{"compound": "La2LuAl3", "space_group": "P6_3/mmc, #194", "method": "r²SCAN", "average volume per atom [Å3/atom]": 25.3}
{"compound": "MnFe2SiO6", "space_group": "P-1, #2", "method": "PBE", "average volume per atom [Å3/atom]": 10.9}
{"compound": "LiSr5Si2Bi", "space_group": "Imm2", "method": "r²SCAN", "formation enthalpy [eV/atom]": -0.57}
{"compound": "CsBrF2", "space_group": "P4/mmm, #123", "method": "r²SCAN", "average volume per atom [Å3/atom]": 26.6}
{"compound": "rubidium hexafluorozirconate (Rb2ZrF6)", "space_group": "Fm-3m, #225", "method": "r2SCAN+U", "average volume per atom [Å3/atom]": 19.0, "experiment": "Rb2ZrF6 (P-3m1): volume 17.60 Å³/atom (diffraction)"}
{"compound": "KNi2NbO6", "space_group": "P312", "method": "r2SCAN+rVV10", "D_calc [g/cm³]": 4.11, "decomposition energy (negative if stable) [meV atom⁻¹]": 148, "cohesion energy [eV/atom]": 5.29}
{"compound": "NaCo2CrS4", "space_group": "R-3m, #166", "method": "r²SCAN", "maximum magnetic moment on an individual atom [Bohr magnetons]": 2.74, "magnetization [T]": 0.00, "energy by which FM order is favored over the best competing order [meV per magnetic atom]": -82}
{"compound": "β-barium hexafluorozirconate", "method": "r²SCAN", "D_calc [g/cm³]": 4.74, "decomposition energy (negative if stable) [meV atom⁻¹]": 9, "cohesion energy [eV/atom]": 5.79}